HSE06 predicts that cubic Cs₂I₆Zr has a mean atomic volume of 47.2 A^3/atom.

PBEsol gives tetragonal Co₂LaN₂Sr (space group P4̄m2) (same cell size and shape as SrLaRh₂N₂) (remark: without LO-TO splitting) a maximum zone-center phonon frequency (no LO-TO splitting) of 496 cm-1.

PBEsol predicts that cubic OVZr₃ (space group Pm3̄m) has a formation energy per atom of -1.01 eV atom⁻¹.

PBEsol gives tetragonal CoSc₂ (space group I4/mcm) (same cell size and shape as Nb₂Co) a DOS within ~0.2 eV of EF of 1.213 states/eV per atom.

r2SCAN gives orthorhombic Ag₇AuSb₂Sn₂ (space group Fmm2) a mean interatomic distance between gold and its 9 nearest neighbouring atoms of 2.949 angstrom.

r2SCAN gives tetragonal Al₆AsP₅ (space group P4̄m2) (uniaxial strain ε = +1.6% along [001]) a mean atomic volume of 21.0 A^3/atom.

GW (G0W0 from HSE06) predicts that monoclinic CdCu₂SSnTe₃ (space group Cm) has a calculated bandgap energy of 0.59 eV.

PBEsol predicts that rock-salt BrNa has a longitudinal sound velocity vl (polycrystalline) of 3.401 km/s, a transverse acoustic velocity vT in polycrystalline form of 1.928 km/s and a Debye temperature from elastic constants of 215.2 K. Measurements on BrNa (Fm-3m) find a longitudinal speed of sound of 3.284 km/s (298 K), a transverse speed of sound of 1.89 km/s (at 298 K) and a Debye temperature of 225 K (measured at about half the Debye temperature).